monoclinic Cu2CdGeSSe3 (space group Cm), at a pressure of 4 GPa by GGA-PBEsol (remark: without LO-TO splitting) => maximum zone-center phonon frequency (no LO-TO splitting) 364 cm^-1
cubic MgLa3N (space group Pm-3m) by GGA-PBEsol => volume 26.5 Å^3/atom
tetragonal Ta2NbC2Si (space group I4mm) by r²SCAN => volume 14.1 Å^3/atom
triclinic BaSrAgAuO4 (space group P-1) by r²SCAN => volume 16.8 Å^3/atom
tetragonal Ti2CuGe (space group P4/mmm), ε_biax = +1% in the (001) plane by GGA-PBEsol => lowest zone-center optical phonon frequency (negative if imaginary) 112.2 cm^-1
wolframite-type NiWO4, ε_biax = +2% in the (001) plane by SevenNet-0 (machine-learned potential) (remark: not the ground state; without LO-TO splitting) => maximum zone-center phonon frequency (no LO-TO splitting) 815 cm^-1 [observed: unstrained NiWO4 (wolframite, monoclinic P2/c): highest zone-centre phonon = 890 cm⁻¹ (powder, Raman spectroscopy)]
hexagonal Ti3Ni2Zn3 (space group P-62m) by MACE-MPA-0 (machine-learned potential) => volume 14.6 Å^3/atom
cubic Ta3VC4 (space group Pm-3m) by HSE => formation energy per atom -0.66 eV/atom